Q: What does PBE give for rhombohedral AlInN2 (R-3m)?
A: The atomic volume is 10.7 Å³ per atom.

Task: estimate the r²SCAN result for tetragonal Ba4HfZrNb2O12 (P4/mmm) (remark: doubtful: it includes the strain energy of another functional's geometry).
Answer: heat of formation -3.35 eV atom⁻¹

Task: estimate the PBEsol result for trigonal Mo3IrCuAl3 (P3m1).
Answer: density of electronic states g(E) within roughly 0.2 eV on either side of the Fermi level 0.541 states/eV per atom

Q: What does PBEsol give for a free-standing 2D crystal of Ge4NH4Cl?
A: The heat of formation is 0.21 eV atom⁻¹.

Task: estimate the PBE+D3(BJ) result for NbW2MoS8 (P3m1).
Answer: atomic volume 17.6 Å³ per atom

Q: What does LDA give for orthorhombic NbCd (Pmma)?
A: The density of electronic states g(E) within roughly 0.2 eV on either side of the Fermi level is 0.803 states/eV per atom and the mean Fermi velocity ⟨vF⟩ is 3.735 10⁵ m/s.

Task: estimate the revTPSS result for delta2-MoN.
Answer: density of electronic states g(E) within roughly 0.2 eV on either side of the Fermi level 0.462 states/eV per atom and mean Fermi velocity ⟨vF⟩ 7.153 10⁵ m/s

Task: estimate the optB88-vdW result for rutile WO2 (P42/mnm) (under biaxial strain of -2% in the (110) plane).
Answer: density of electronic states g(E) within roughly 0.2 eV on either side of the Fermi level 0.223 states/eV per atom

Task: estimate the PBE+D3(BJ) result for HfZrCl8 (P2) (at 2 GPa).
Answer: lattice parameter a 6.054 Å, b 7.050 Å, c lattice constant 6.070 Å, theoretical density 3.757 g/cm3, mean nearest-neighbour distance 2.378 Å and smallest first-neighbour distance of zirconium 2.311 Å

Task: estimate the WC result for monoclinic ZnAl6SiN8 (Pm).
Answer: atomic volume 10.5 Å³ per atom

In the lab, PdTe2 (P-3m1) at ambient pressure shows a volume of 23.90 Å³/atom (113 K, diffraction).
Task: estimate the LAK result for merenskyite (PdTe2) (external pressure of 8 GPa).
Answer: atomic volume 23.7 Å³ per atom

Task: estimate the MACE-MPA-0 (machine-learned potential) result for Fe2MnNi (P3m1).
Answer: compression modulus 141 GPa